- Ca2FeReO6 [P21/c]: r2SCAN+U iron site moment 3.44 Bohr magnetons, rhenium site moment -0.43 Bohr magnetons [lab value: ordered moment 4.2 μB (monoclinic double perovskite, low-temperature phase 2, for Fe, 2 K, neutron powder diffraction), ordered moment -0.81 μB (monoclinic double perovskite, low-temperature phase 1, for Re, 2 K, neutron powder diffraction)]
- CuZnF$_{4}$ (copper zinc fluoride) [I-4, no. 82]: r2SCAN copper site moment 0.75 Bohr magnetons, fluorine site moment 0.06 Bohr magnetons
- intermetallic Ti$_{2}$FeRh$_{9}$ [P4/mmm, no. 123]: r2SCAN titanium site moment -0.09 Bohr magnetons, iron site moment 3.32 Bohr magnetons
- KSrNpCl$_{6}$ (potassium strontium neptunium chloride) [P-31c, no. 163]: r2SCAN+U neptunium site moment 3.70 Bohr magnetons
- CuMn$_{2}$O$_{24}$P$_{6}$Ti$_{3}$ [P1, no. 1]: r2SCAN+U copper site moment -0.76 Bohr magnetons
- intermetallic Ti$_{5}$Ru [P6$_{3}$/mmc, no. 194]: r2SCAN ruthenium site moment -0.11 Bohr magnetons
- CsTlWBr$_{6}$ (cesium thallium tungsten bromide) [P-31c, no. 163]: r2SCAN+U+rVV10 tungsten site moment 1.42 Bohr magnetons
- K$_{2}$Np$_{2}$VS$_{6}$ (potassium neptunium vanadium sulfide) [C2/m, no. 12]: r2SCAN+rVV10 neptunium site moment 3.09 Bohr magnetons, vanadium site moment 2.22 Bohr magnetons
- Eu$_{3}$AlVS$_{7}$ (europium aluminum vanadium sulfide) [P6$_{3}$, no. 173]: r2SCAN europium site moment 6.47 Bohr magnetons, vanadium site moment 1.54 Bohr magnetons
- MnPaPu$_{2}$O$_{8}$ (manganese protactinium plutonium oxide) [P-1, no. 2]: r2SCAN manganese site moment 3.30 Bohr magnetons, protactinium site moment 0.04 Bohr magnetons
- Zn2MnNpO6 [R-3]: r2SCAN+U manganese site moment 4.09 Bohr magnetons, neptunium site moment 1.34 Bohr magnetons, oxygen site moment -0.05 Bohr magnetons
- Rb$_{2}$Ce$_{2}$ScS$_{6}$ (rubidium cerium scandium sulfide) [C2/m, no. 12]: r2SCAN+rVV10 cerium site moment 0.55 Bohr magnetons
- MnFeGa [P63/mmc]: r2SCAN manganese site moment 3.31 Bohr magnetons, iron site moment 2.74 Bohr magnetons, gallium site moment -0.11 Bohr magnetons
- VNi12Si3 [P4/mmm]: r2SCAN vanadium site moment 0.13 Bohr magnetons
- NbFeGa [Imma]: r2SCAN iron site moment 2.45 Bohr magnetons, gallium site moment -0.04 Bohr magnetons
- YMnGe$_{3}$ (yttrium manganese germanide) [P6$_{3}$/mmc, no. 194]: r2SCAN manganese site moment 3.22 Bohr magnetons, germanium site moment -0.04 Bohr magnetons